B4PAs2Sb (No. 160), +0.5% biaxial strain in the (11-20) plane by r2SCANh -> V/N 14 A^3/atom
wurtzite SiC, +2.4% uniaxial strain along [1-100] by rSCAN -> V/N 10 A^3/atom [expt.: unstrained SiC (P63mc): volume 10.34 Å³/atom (diffraction)]
RuAl7 (No. 69) by LDA -> V/N 15 A^3/atom
RbNaOsO4 (No. 82) by WC -> V/N 21 A^3/atom